Crystal, Space group, System, Functional, Remark, Result, experiment
LaBSe3, P21/c, -, r2SCAN+rVV10, -, magnetization M 0.00 Bohr magnetons per atom, -
"SnSe:Na (N_Na = 10^19.6 cm⁻³, T_growth = 300 °C, anion share = 1)", -, -, our DFT code (r2SCAN), -, log₁₀ of the valence-band hole concentration in cm⁻³ 19.64; log10 of the compensating charge concentration in cm⁻³ 12.16; μ − μ_sat -0.0872 eV, -
Ru2AuAl3, Cmmm, -, r²SCAN, -, magnetization M 0.00 Bohr magnetons per atom, -
beta-Li3TaO4, C2/c, -, r²SCAN, -, theoretical density 5.93 g cm⁻³; decomposition energy (negative if stable) -26 meV atom⁻¹; energy of cohesion 5.72 eV per atom, -
(101) SrGa4 surface, I4/mmm, -, PBE, -, γ_surf 0.72 J m⁻², -
CsNO2, Imm2, (110) surface, r2SCAN+rVV10, -, VBM depth below vacuum 4.34 eV, -
Ca3PCl3, Pm-3m, -, r2SCAN+rVV10, -, ΔH_f -2.37 eV per atom, -
Rh3TeS, P4mm, -, r²SCAN, -, ΔH_f -0.36 eV per atom, -
BeGa2Te4, I-4, -, r2SCAN+rVV10, -, magnetization M 0.00 Bohr magnetons per atom, -
K2ZrF6, Pmn21, -, r²SCAN, -, atomic volume 16.5 A^3/atom, K2ZrF6 (Cmcm): volume 14.46 Å³/atom (diffraction)
BiSeI, P3m1, -, HSE06, -, calculated band-gap energy 1.68 eV, "BiSeI (SbSI type, Pnma): band gap 1.32 eV"
LaAlGe, I41md, -, PBE, -, ΔH_f -0.71 eV per atom, -
SrAl2O4, Pnma, -, r²SCAN, -, optical dielectric constant calculated with r2SCAN 3.41, -
"beryllium-doped GaAs with a dopant concentration of 10^20.55 cm⁻³, annealed at 550 °C after growth at 950 °C, an anion share of 0.4 and a hydrogen partial pressure of 10^−1 bar", -, -, VASP (PBEsol with hybrid band edges), "in holes, at the solubility limit", log10 of the doping limit in cm⁻³ 20.06, -
H–Si(NH)–O–Si(O)–OCH3 dimers at +2% strain, -, -, "VASP (PBE, half hole)", -, N 1s XPS peak shift -1.74 eV; right-atom Si 2p core level shift 1.97 eV, -
NaLaSiSe4, I-4, -, r2SCAN+rVV10, -, ΔH_f -1.33 eV per atom, -